Computed values

We ran GGA-PBEsol on the (10-10) surface of GdNiAl (space group P-62m) (17.7 Å film) and found that its net magnetic moment μ is 2.41 μB per atom.
When the (001) facet of B1 PuSb (9.2 Å thick) is calculated with PBEsol+SOC, the net magnetic moment μ is 2.34 μB per atom.
When Ru₂MgCaO₆ (space group P312) is calculated with LDA+SOC (remark: not the ground state), the net magnetic moment μ is 0.00 μB per atom.
We ran r2SCAN+rVV10 on the (010) facet of MnCO₃ (space group P2/c) (14.3 Å thick) (remark: not the ground state) and found that its net magnetic moment μ is 1.00 μB per atom.
When the (100) facet of CoNa₃O₂ (space group P4₂/mnm) (4.6 Å thick) is calculated with GGA-PBEsol, the net magnetic moment μ is 0.33 μB per atom.
We ran r²SCAN on the (112̄0) facet of Ni₄Pd₂Co (space group R3m) (3.9 Å thick) and found that its net magnetic moment μ is 0.89 μB per atom.
When the (001) facet of Al₃Cr₂ (space group P4₁32) (9.7 Å thick) is calculated with GGA-PBEsol (remark: doubtful), the net magnetic moment μ is 0.03 μB per atom.
When RuCo₅Ge₂Si (space group Amm2) is calculated with r²SCAN, the net magnetic moment μ is 0.77 μB per atom.
We ran GGA-PBEsol on NiCoRu₂ (space group Pmmm) and found that its net magnetic moment μ is 0.32 μB per atom.
We ran GGA-PBEsol on the (010) facet of Bi₂MnMgS₄Cl₂ (space group C2/m) (7.7 Å thick) (remark: not the ground state) and found that its net magnetic moment μ is 0.50 μB per atom.
We ran r²SCAN on the (11-20) surface of Co2Pd3Ni2 (space group R3m) (3.9 Å film) and found that its net magnetic moment μ is 1.02 μB per atom.
When Pd₂Rh₇Ni (space group C2) is calculated with GGA-PBEsol, the net magnetic moment μ is 0.05 μB per atom.
When the (100) facet of AmOCl (space group P4/nmm) (3.9 Å thick) is calculated with PBEsol+U, the net magnetic moment μ is 2.00 μB per atom.
We ran PBEsol+SOC on the (100) facet of InPt₂Pr₂ (space group P4/mbm) (3.9 Å thick) and found that its net magnetic moment μ is 0.99 μB per atom.
When A15 Fe (space group Pm-3n) is calculated with r2SCAN+rVV10, the net magnetic moment μ is 2.68 μB per atom. As measured, Fe (bcc α) has a saturation moment per atom of 2.2 μB.
We ran HLE17 on the (100) surface of MnCr2TeO8 (space group Cmmm) (9.5 Å film) (remark: not the ground state; doubtful: the run may have ended in a false, metastable or unconverged electronic or spin state) and found that its net magnetic moment μ is 0.53 μB per atom.
We ran MS2 on Ti₂FeLiO₆ (space group R3) (remark: not the ground state) and found that its net magnetic moment μ is 0.50 μB per atom.
We ran SOGGA on the (112̄0) facet of Cu₃Ni₄Co (space group P3m1) (6.2 Å thick) and found that its net magnetic moment μ is 0.52 μB per atom.
We ran GGA-PBEsol on Ni₃Fe₂Hf (space group Imm2) and found that its net magnetic moment μ is 0.87 μB per atom.
We ran BLYP on the (101) facet of CoIrTi₄ (space group P4/mmm) (11.5 Å thick) and found that its net magnetic moment μ is 0.01 μB per atom.
When the (100) facet of Ga₃Co₇ (space group C2/m) (11.3 Å thick) is calculated with HSE (remark: doubtful: the cells may differ in a second way, such as a distortion that only some of them made, so their differences needn't come from the stated change), the net magnetic moment μ is 1.23 μB per atom.
We ran HSE03 on the (100) facet of RhIr₂Fe (space group I4/mmm) (5.7 Å thick) and found that its net magnetic moment μ is 1.16 μB per atom.
We ran GGA-PBEsol on CuCeOTe (space group P4/nmm) and found that its net magnetic moment μ is 0.25 μB per atom.
When the (100) surface of TaCo2Al5 (space group I4/mmm) (9.7 Å film) is calculated with GGA-PBEsol, the net magnetic moment μ is 0.08 μB per atom.
We ran GAM on Al₄CuNiPtCo (space group I4mm) and found that its net magnetic moment μ is 0.13 μB per atom.
When the (112̄0) facet of PdFeLa₂O₆ (space group R3̄) (8.5 Å thick) is calculated with r²SCAN (remark: not the ground state), the net magnetic moment μ is 0.40 μB per atom.
We ran GGA-PBEsol on Co₅Mn (space group P4/mmm) (remark: doubtful) and found that its net magnetic moment μ is 0.92 μB per atom.
When Fe3Pt4Ni2 (space group C2/m) is calculated with r2SCAN+rVV10, the net magnetic moment μ is 1.40 μB per atom.
When the (110) facet of TaCrC₂ (space group P4/mmm) (6.5 Å thick) is calculated with r²SCAN (remark: doubtful), the net magnetic moment μ is 0.57 μB per atom.
We ran BEEF-vdW on CdPdGd (space group P6̄2m) and found that its net magnetic moment μ is 2.40 μB per atom. When it is measured, the net moment is 2.43 μB/atom (give or take 0.1, in a field of 5 T, at 4.2 K, by magnetisation measurements).
We ran SCAN+rVV10 on AlCuFe (space group P4/nmm) and found that its net magnetic moment μ is 0.77 μB per atom.
We ran HSE on the (001) facet of CoCaF₄ (space group I4₁/a) (10.9 Å thick) and found that its net magnetic moment μ is 0.50 μB per atom.